crystal  space group  system  functional  remark  result  experiment
MgSc2In  Fm-3m  Zn substituting for Mg, 1 in 8  DFT (PBEsol)  -  substitutional energy -0.50 eV  -
CaSr4Te5(110) surface  No. 139  13.1 Å film  DFT (PBEsol)  -  ionization potential 4.55 eV  -
AuCu2La2  No. 127  cadmium on the copper site, 1 in 12  MACE-MPA-0 (machine-learned potential)  -  substitutional energy 0.36 eV  -
C2Hf2N5Ti5  No. 12  neutral hafnium-site vacancy, 42-atom cell, from the pure elements  r²SCAN+SOC  doubtful: it includes the strain energy of another functional's geometry  defect formation enthalpy ΔHf 4.28 eV  -
FeCo5Ga6  C2/m  Cd substituting for Ga (next to 6 Co and 2 Fe), 1 in 12  r²SCAN+SOC  -  density of states N(E) averaged over approximately EF ± 0.4 eV 0.427 states/eV per atom  -
Ca2Pt4NiGe3  P-4m2  neutral Ge-on-Pt antisite (site 3 of 3), 30-atom cell  OFR2  -  density of states N(E) averaged over approximately EF ± 0.4 eV 0.590 states/eV per atom  -
anatase TiO2  I41/amd  -  r²SCAN+D3(BJ)-ATM  -  atomic volume 11.3 Å^3/atom  volume = 11.17 Å³/atom (diffraction)
rutile-type CaCl2(101) surface  -  13.9 Å film  hybrid DFT (HSE06)  -  ionization potential 8.17 eV  -
Al3Ge2PdSr3  No. 189  -  SG4  -  formation energy per atom -0.52 eV atom⁻¹  -
Sr2Zn6Ga3  -  (10-10) film, about 13 Å thick (on the ordered crystal's own axes), with Tl for the outermost Ga  hybrid DFT (HSE06)  doubtful  electron work function 3.38 eV  -
Cu2Ge  No. 129  neutral native germanium interstitial, 24-atom cell  WC  -  density of states N(E) averaged over approximately EF ± 0.4 eV 0.290 states/eV per atom  -
BaO6Sb2  No. 162  -  hybrid DFT (HSE06)  -  atomic volume 15.8 Å^3/atom  volume = 15.59 Å³/atom (294 K, diffraction)
Ti4Al5  I4/mmm  -  SevenNet-0 (machine-learned potential)  -  formation energy per atom -0.41 eV atom⁻¹  -
AgAuIn  No. 156  neutral gold-site vacancy (site 2 of 4), 48-atom cell  r²SCAN+SOC  doubtful  density of states N(E) averaged over approximately EF ± 0.4 eV 0.282 states/eV per atom  -
AlFe2Hf  No. 71  -  hybrid DFT (HSE06)  doubtful: the cell isn't fully relaxed  calculated energy band gap 0.00 eV  -
CdCu2SnTe4  No. 121  silicon on the tellurium site, 1 in 16  DFT (PBEsol)  -  calculated energy of the lowest unoccupied state relative to the highest occupied state 0.000 eV  -
scheelite-type O4SrW(101) surface  -  4.9 Å film  HISS  -  ionization potential 8.65 eV  -
ZrSe3  P21/m  -  rVV10  -  density of states N(E) averaged over approximately EF ± 0.4 eV 0.117 states/eV per atom  -
IRhSe  No. 11  -  HSE06+D3  -  atomic volume 25.7 Å^3/atom  -
GaPtSi(101) surface  No. 129  10.1 Å film  DFT (PBEsol)  doubtful  density of states N(E) averaged over approximately EF ± 0.2 eV 0.465 states/eV per atom  -
Fe2P-type GePt2  -  magnesium on the germanium site (site 1 of 2), 16.7% Mg  HISS+SOC  -  density of states N(E) averaged over approximately EF ± 0.4 eV 0.279 states/eV per atom  -
Mg3Nb6O11  P-3m1  Er substituting for Mg (4-fold site), 1 in 6  PBEsol+DMFT  -  max. long-lived d moment (PM state) 0.097 Bohr magnetons; largest instantaneous d-shell magnetic moment 1.536 Bohr magnetons  -
S3TeZn4  No. 115  neutral sulfur-site vacancy (site 2 of 2), 32-atom cell  hybrid DFT (HSE06)  -  calculated widest gap in the density of states around EF 2.223 eV; calculated energy of the lowest unoccupied state relative to the highest occupied state 2.223 eV  -
Si4CSnGe2  Cm  -  vdW-DF3-opt1  -  formation energy per atom 0.32 eV atom⁻¹  -